{"compound": "TaB", "space_group": "Cmcm", "method": "DFT (r2SCAN)", "calculated density [g/cm3]": 14.14, "average nearest-neighbor distance [angstrom]": 2.143, "unit-cell edge length a [angstrom]": 3.281, "length of lattice vector b [angstrom]": 8.694, "c [angstrom]": 3.157, "Ta-site bond length averaged over the 7 nearest neighbours [angstrom]": 2.427, "lab value": "density = 14 g/cm³ (CrB type, pycnometer), a = 3.279, b = 8.67, c = 3.155 Å (polycrystal, X-ray diffraction, on the paper's own axes)"}
{"compound": "AlCuAuHf", "space_group": "F-43m, no. 216", "method": "MS0", "volume [Å³ per atom]": 16.0}
{"compound": "NbGaBa2O6", "space_group": "Fm-3m, no. 225", "method": "DFT-PBEsol", "static relative permittivity": 32.0}
{"compound": "InY3O", "space_group": "Pm-3m, no. 221", "method": "hybrid DFT (HSE06)", "remark": "doubtful: it includes the strain energy of another functional's geometry", "heat of formation [eV/atom]": -1.54}
{"compound": "AlIn2As2N", "space_group": "Imm2, no. 44", "method": "BEEF-vdW", "volume [Å³ per atom]": 22.2}
{"compound": "RbIF6", "space_group": "R-3m", "method": "optB88-vdW", "lowest Γ-point phonon frequency excluding acoustic modes (imaginary reported as negative) [1/cm]": -78.13}
{"compound": "NiS2 (nickel disulfide)", "space_group": "P-3m1, no. 164", "method": "HSE06+D3(BJ)", "lowest Γ-point phonon frequency excluding acoustic modes (imaginary reported as negative) [1/cm]": 269.9}
{"compound": "SnTaNbO6", "space_group": "Cm", "method": "SevenNet-l3i5 (machine-learned potential)", "volume [Å³ per atom]": 15.0}
{"compound": "ZnMg3O4", "space_group": "I-42m, no. 121", "method": "DFT-PBEsol", "lowest Γ-point phonon frequency excluding acoustic modes (imaginary reported as negative) [1/cm]": 186.6, "mean phonon thermal conductivity κph at a temperature of 300 K [W/m·K]": 32.96, "lattice thermal conductivity perpendicular to the c axis at 300 K [W/m·K]": 34.21, "lattice thermal conductivity in the c direction at 300 K [W/m·K]": 30.45, "isotopically pure lattice thermal conductivity κ_pure at 300 K, averaged over x, y and z [W/m·K]": 35.26}
{"compound": "PbSnSSe", "space_group": "P2/m", "method": "r²SCAN+rVV10+SOC", "volume [Å³ per atom]": 26.3}
{"compound": "CoCdS2", "space_group": "P-4m2, no. 115", "method": "RPA@PBEsol", "remark": "not the ground state; doubtful: it includes the strain energy of another functional's geometry", "heat of formation [eV/atom]": -0.27}
{"compound": "PbNiScLi", "space_group": "F-43m, no. 216", "method": "DFT (r2SCAN)", "remark": "without LO-TO splitting", "highest optical phonon frequency at Γ [1/cm]": 383}